Experimentally, CeO2 (Fm-3m) has an electronic permittivity of 5.31 (single crystal, transmissivity and reflectivity) and a refractive index of 2.18 (at 550 nm). According to DFT-PBE, ceria (CeO2) in Fm-3m has a mean clamped-ion dielectric constant of 7.957, a n∞ (orientational average) of 2.821 and a double refraction (ne − no) of 0.000.
In experiments on MgSiO3 (Pbca), the electronic permittivity is 2.69 (along b, 60 K, polarised infrared reflectance). According to DFT-PBE, monoclinic magnesium metasilicate in #12 has a mean clamped-ion dielectric constant of 3.189.
At the DFT-PBEsol level, rhombohedral ordered Ga0.5In1.5O3 in #146 shows a mean clamped-ion dielectric constant of 4.964 and a n∞ (orientational average) of 2.228.
At the DFT-PBEsol level, SrBiSbO6 in P312 shows a mean clamped-ion dielectric constant of 4.007 and a n∞ (orientational average) of 2.002.
According to DFT (LDA), cubic lithium barium hydride in #221 has a mean clamped-ion dielectric constant of 5.453, a n∞ (orientational average) of 2.335 and a double refraction (ne − no) of 0.000.
According to DFT-PBE, AlIn2BN4 in Cm (remark: doubtful) has a mean clamped-ion dielectric constant of 8.169 and a n∞ (orientational average) of 2.858.
In experiments on PbTiO3 (P4mm), the electronic permittivity is 7 (300 K) and the refractive index is 2.668 (ceramic, at 633 nm). According to DFT-PBE, tetragonal PbTiO3 in P4mm has a mean clamped-ion dielectric constant of 6.151 and a n∞ (orientational average) of 2.480.
According to DFT-PBEsol, tetragonal MgCdGe2P4 in #82 has a mean clamped-ion dielectric constant of 11.05 and a n∞ (orientational average) of 3.325.
At the DFT (r2SCAN) level, Al3BP4 in P-43m shows a mean clamped-ion dielectric constant of 8.331, a n∞ (orientational average) of 2.886 and a double refraction (ne − no) of 0.000.
According to DFT-PBEsol, monoclinic ordered Si0.25Ge0.75O2 in #5 has a mean clamped-ion dielectric constant of 2.768 and a n∞ (orientational average) of 1.664.
At the DFT-PBE level, sulvanite-type Cu3NbS4 in P-43m shows a mean clamped-ion dielectric constant of 6.355, a n∞ (orientational average) of 2.521 and a double refraction (ne − no) of 0.000.
When ZnSiAs2 (I-42d) is measured, the electronic permittivity is 10.308 (in the basal plane) and the refractive index is 3.1 (experimental value quoted from a compilation). At the DFT-PBEsol level, chalcopyrite zinc silicon arsenide in #122 (remark: doubtful) shows a mean clamped-ion dielectric constant of 13.07 and a n∞ (orientational average) of 3.615.
At the DFT-PBE level, NaLi3TiSe4 in P-43m shows a mean clamped-ion dielectric constant of 3.951, a n∞ (orientational average) of 1.988 and a double refraction (ne − no) of 0.000.
At the DFT-PBE level, SrCaZrTiO6 in I-4 shows a mean clamped-ion dielectric constant of 5.354, a n∞ (orientational average) of 2.314 and a double refraction (ne − no) of 0.024.
At the r2SCAN+D3(BJ)-ATM level, monoclinic Sn2GeSiO8 in #5 shows a mean clamped-ion dielectric constant of 2.850 and a n∞ (orientational average) of 1.688.
According to DFT-PBEsol, MgZnGe2O6 in R3 has a mean clamped-ion dielectric constant of 4.000, a n∞ (orientational average) of 2.000 and a double refraction (ne − no) of -0.064.
At the DFT-PBE level, rhombohedral ordered Si2.5Ge0.5N4 in #166 shows a mean clamped-ion dielectric constant of 5.558.
At the DFT-PBEsol level, cubic CsKSnCl6 in #216 shows a mean clamped-ion dielectric constant of 2.970, a n∞ (orientational average) of 1.723 and a double refraction (ne − no) of 0.000.
At the DFT-PBEsol level, rhombohedral cadmium titanate in #155 shows a mean clamped-ion dielectric constant of 6.497 and a n∞ (orientational average) of 2.549.
At the DFT-PBE level, rhombohedral MgZnSi2O6 in #146 shows a mean clamped-ion dielectric constant of 3.492 and a n∞ (orientational average) of 1.869.
According to DFT-PBEsol, tetragonal Pb2HfTiO6 in #99 has a mean clamped-ion dielectric constant of 6.554.
Measurements on AlAs (F-43m) find an electronic permittivity of 8.2 (zinc-blende). According to DFT-PBE, aluminum arsenide has a mean clamped-ion dielectric constant of 9.560.
According to DFT-PBEsol, hexagonal Mg4AsBr3Cl2 in #189 has a mean clamped-ion dielectric constant of 3.920 and a n∞ (orientational average) of 1.980.
When LaAlO3 (R-3c) is measured, the refractive index is 2 (single crystal, at 611 nm). When LaAlO3 (phase not stated) is measured, the electronic permittivity is 4. At the DFT-PBE level, tetragonal lanthanum aluminate in #140 shows a mean clamped-ion dielectric constant of 4.716, a n∞ (orientational average) of 2.172 and a double refraction (ne − no) of 0.035.